Formula	Symmetry	System	Theory	Remark	Result	observed
SrMg	Pm-3m	-	PBE	without LO-TO splitting	highest phonon wavenumber at q = 0 (without LO–TO splitting) 164 cm^-1	-
WTiS3Se	P3m1	at 4.5 GPa	LDA	-	density of electronic states g(E) within roughly 0.2 eV on either side of the Fermi level 0.295 states/eV per atom	-
Se₄SnV	-	2D form, -1% uniaxial strain along a shortest lattice vector	PBEsol	-	lattice parameter along the a axis 3.429 Å; unit-cell edge length b 6.594 Å; ⟨d_NN⟩ 2.517 Å; vertical height h between the lowest and highest atoms 3.134 Å; distance from selenium to the closest atom in its first coordination shell 2.465 Å; distance from Se to its farthest first-shell neighbor 2.728 Å	-
Hf₂NbO₈Zr	Pmm2, #25	+2% uniaxial strain along [100], other dimensions held	PBEsol	doubtful	density of electronic states g(E) within roughly 0.4 eV on either side of the Fermi level 0.253 states/eV per atom	-
Ir₅Sn₇	I4mm, #107	-4.5% biaxial strain in the (001) plane	PBE	-	lattice parameter along the a axis 8.275 Å; unit cell dimension c 6.798 Å; density 12.79 g cm⁻³; ⟨d_NN⟩ 2.607 Å; distance from tin to the closest atom in its first coordination shell 2.549 Å; distance from Sn to its farthest first-shell neighbor 3.399 Å	-
KCuH3	Pm-3m	-	PBEsol	-	density 3.554 g cm⁻³; ⟨d_NN⟩ 1.986 Å; lattice parameter along the a axis 3.668 Å; mean distance between the copper site and the 6 closest atoms 1.834 Å	-
cotunnite (lead chloride)	-	+2.25% biaxial strain in the (010) plane	PBE	-	orientationally averaged effective hole mass (harmonic average) 1.524 m_e; E(ε) − E(0) 2.024 meV atom⁻¹; mean in-plane stress σ_∥ (positive = tensile) 0.478 GPa	-
Ge₃O₈Sn₅	Imm2, #44	+1.5% biaxial strain in the (001) plane	HSE06@PBE	-	computed band gap 1.04 eV	-
In₂N₅Sc₃	I4/mmm, #139	-	PW91	-	electron band mass 0.26 m_e	-
SrSnBr4	P4/nmm	at 1 GPa	optB88-vdW	-	orientationally averaged effective hole mass (harmonic average) 0.950 m_e	-
N₄Nb₂TiZr	R3m, #160	-	r2SCAN	-	volume 10.8 Å³/atom	-
Hf2CrN3	I4/mmm	-	PET-OMat-S (machine-learned potential)	without LO-TO splitting	highest phonon wavenumber at q = 0 (without LO–TO splitting) 670 cm^-1	-
FeNi	Pm-3m, #221	-	SCAN	-	net magnetic moment μ 1.86 μB per atom	Fe0.5Ni0.5 (alloy, Fm-3m): saturation moment per atom = 1.56 μB (single crystal, 300 K, disordered, volume magnetization)
Ru₃Si₃VZr₂	Amm2, #38	-	PBE	-	lattice parameter along the a axis 3.672 Å; unit-cell edge length b 11.20 Å; unit cell dimension c 6.673 Å; density 7.513 g cm⁻³; ⟨d_NN⟩ 2.528 Å; distance from ruthenium to the closest atom in its first coordination shell 2.403 Å	-
CuOSZn	Pmmm, #47	-	LDA+U	-	density of electronic states g(E) within roughly 0.2 eV on either side of the Fermi level 0.415 states/eV per atom; Fermi velocity averaged over the Fermi surface 4.333 10⁵ m/s	-
BiClInLi	P-6m2, #187	-	r2SCAN	-	Fermi velocity averaged over the Fermi surface 3.317 10⁵ m/s	-
FeB-type titanium monosilicide	-	+2% uniaxial strain along [010], other dimensions held	LDA	-	⟨d_NN⟩ 2.468 Å; distance from silicon to the closest atom in its first coordination shell 2.402 Å; distance from Si to its farthest first-shell neighbor 2.722 Å	-
nickel oxide	R-3m, #166	-	LDA	-	highest spin moment of any atom 1.257 μ_B	ordered moment = 2 μB (rhombohedral, for Ni, neutron diffraction)
Li₄NbO₄	I4/m, #87	-	PBEsol	-	density of electronic states g(E) within roughly 0.2 eV on either side of the Fermi level 0.030 states/eV per atom	-
As₃H₂NaO₉	P-1, #2	-	PBEsol	-	volume 11.7 Å³/atom	volume = 11.56 Å³/atom (diffraction)
EuTlSSe	R3m	-	PBE	-	volume 29.0 Å³/atom	-
GeSi₄	R3m, #160	-	PBEsol	-	lattice parameter along the a axis 3.872 Å; unit cell dimension c 47.40 Å; density 2.994 g cm⁻³; ⟨d_NN⟩ 2.359 Å	-
Cd4Hg2SSe5	P3m1	+1.6% biaxial strain in the (11-20) plane	PBE	-	lattice parameter along the a axis 4.396 Å; unit cell dimension c 21.74 Å; density 5.929 g cm⁻³; ⟨d_NN⟩ 2.673 Å; distance from cadmium to the closest atom in its first coordination shell 2.625 Å; distance from Cd to its farthest first-shell neighbor 2.713 Å	-
Ti4CN3	Cmmm	+1.6% uniaxial strain along [001]	PBE	-	volume 9.8 Å³/atom	-